Within optB88-vdW, a two-dimensional structure of MoSe4W in Pmma, No. 51 (1 ML) is found to have an electron affinity of 3.92 eV.
Within LDA, a two-dimensional structure of PtS2Se2Sn in P2/m, No. 10 (1 ML) is found to have an electron effective mass m* of 0.45 m₀.
Within r²SCAN, Fe replacing Co (FeCo) (6-fold site) in Co3S4 (tricobalt tetrasulfide) in I41/amd, No. 141 (1 out of 12) is found to have a net spin magnetic moment per cell of 12.78 μB and a largest local spin magnetic moment μ_spin of 2.148 μB.
Within LDA, a MnP-type chromium monophosphide(001) slab (slab thickness = 5.9 Å) (remark: doubtful) is found to have an electron work function of 4.93 eV.
Within HSEsol, a Cd3S5Zn2(010) slab in Cm, No. 8 (slab thickness = 4.0 Å) is found to have an ionization potential (IP) of 6.71 eV.
Cd3HgS2Se2 in Pmm2, No. 25 was studied in PBE, where its a-axis length equals 4.302 Å, its unit cell dimension b equals 8.601 Å and its c equals 6.083 Å.
a C2NbTa(10-10) slab in P-3m1, No. 164 (slab thickness = 13.5 Å) was studied in SevenNet-0 (machine-learned potential), where its E_surf equals 2.08 J m⁻².
a NaSbSeTe(11-20) slab in R3m, No. 160 (slab thickness = 8.4 Å) was studied in PBE+D3(BJ), where its electron affinity equals 3.49 eV.
Within PBEsol, a neutral As-on-P antisite (site 2 of 2) in In7P2As5 in R3m (42-atom cell, from the pure elements) is found to have an E_f of -0.01 eV.
Within optB88-vdW, Mg substituting for Al in InAlPAs in Pmm2 (1 in 8) (remark: doubtful: it includes the strain energy of another functional's geometry) is found to have a substitution energy of 0.75 eV.
A two-dimensional structure of Hf2S8SnTi in Cm, No. 8 (2-layer) was studied in PBE+D3(BJ), where its directional harmonic mean hole mass ⟨1/mh*⟩⁻¹ equals 0.397 m₀.
Within WC, a neutral Pd-on-Se antisite (next to 2 Pd and 2 Ta) in a sheet of PdTa2Se5 (32-atom cell) (remark: doubtful) is found to have an electron work function of 4.99 eV.
Experiment gives bulk Ge2SSe (alloy, Pnma) a smallest direct gap of 1.38 eV (polarised absorption and photoreflectance). A two-dimensional structure of Ge2SSe in Pmc21, No. 26 (1 ML) was studied in optB86b-vdW, where its theoretical minimum vertical band gap equals 1.457 eV.
Within PBEsol, As3Ga4In3Sb4 in Cm, No. 8 is found to have a theoretical highest occupied to lowest unoccupied eigenvalue gap of 0.000 eV.
Within HSE06, Pb replacing Al (PbAl) in AlGa3N2P2 in P3m1, No. 156 (1 out of 4) (remark: doubtful: the step to a band edge, which was taken from another method's bands, may not hold here) is found to have a theoretical highest occupied to lowest unoccupied eigenvalue gap of 0.000 eV.
Experimentally, RuAl (Pm-3m) has a formation enthalpy of -124.1 kJ/mol, or -0.6431 eV/atom (powder, direct synthesis calorimetry). Within r²SCAN, CsCl-type ruthenium aluminide (remark: doubtful: it includes the strain energy of another functional's geometry) is found to have an enthalpy of formation of -0.72 eV atom⁻¹.
AsClTi in P3m1, No. 156 was studied in r2SCAN+rVV10, where its directional harmonic mean hole mass ⟨1/mh*⟩⁻¹ equals 2.551 m₀, its modulus of rigidity (Hill average) equals 21.03 GPa, its aggregate Young's modulus Y (VRH) equals 51.86 GPa, its single-crystal elastic constant C11 equals 106.2 GPa and its single-crystal elastic constant C12 equals 25.07 GPa.
Sn4S2Te5Se in Pm was studied in PBE+D3(BJ), where its enthalpy of formation equals -0.21 eV atom⁻¹.
Within PET-OMAD-S (machine-learned potential), Ge3PbSi2 in I-4m2, No. 119 is found to have an atomic volume of 24.3 Å³/atom.
a HfNiSi(110) slab in F-43m, No. 216 (slab thickness = 8.1 Å) was studied in RPBE, where its electron affinity equals 3.70 eV.
The (11-20) surface of YScAlN3 in P3m1 (4.7 Å film) was studied in PBE (remark: doubtful: it includes the strain energy of another functional's geometry), where its E_surf equals 2.28 J m⁻².
Within r2SCAN+D3(BJ), a neutral Se monovacancy (VSe) (site 1 of 4) in 4Ha-niobium diselenide (36-atom simulation cell) is found to have an average outward breathing displacement of the defect's nearest neighbours of 0.280 Å and a greatest distance moved by any host atom of 0.649 Å.
The (110) surface of ZrSiO4 in I41/amd (4.6 Å film) was studied in MACE-MPA-0 (machine-learned potential), where its E_surf equals 1.13 J m⁻².
A neutral Ga monovacancy (VGa) (site 1 of 2) in GaN2Sc in Imma, No. 74 (32-atom simulation cell) was studied in WC, where its theoretical largest gap near EF equals 0.887 eV and its theoretical highest occupied to lowest unoccupied eigenvalue gap equals 0.000 eV.